Simulation summary

Formula; Symmetry; observed; Functional; Theoretical band gap [eV]
chalcopyrite silver aluminum diselenide; I-42d, No. 122; band gap 2.5 eV; DD-r2SCANH with spin-orbit coupling; 2.75
LaCuOTe; P4/nmm; band gap 2.4 eV (powder, optical measurement); HSE; 2.17